clausthalite (lead(II) selenide) was studied in DFT (PBE), where its calculated electronic band gap equals 0.4 eV. Measurements on it find a band gap of 0.27 eV (approximate).
PbHfO3 (I4/m) (+3% biaxial strain in the (001) plane) was studied in HSE06@PBE, where its calculated electronic band gap equals 3.5 eV. In the lab, unstrained PbHfO3 (perovskite, Pbam) shows a band gap of 3.4 eV (optical measurement).